DFT results

Crystal & Symmetry & experiment & Functional & Result \\
\hline
Ac3VN5 & I4/mcm & - & r2SCAN & formation energy -1.4 eV per atom \\
anatase TiO2 & I41/amd & - & r²SCAN+U (on a learned potential's structures, which DFT didn't relax again where its forces were small, with any size correction from that potential's own relaxations) & migration barrier for O by vacancies in all three directions 1.36 eV \\
LaMg2Ni9 & R-3m & - & r2SCAN & energy of the cheapest swap of two unlike atoms 0.81 eV \\
zinc-blende BAs & - & smallest direct gap = 4.12 eV (zinc blende, 300 K, spectroscopic ellipsometry) & r²SCAN+rVV10 & calculated least direct gap 3.41 eV \\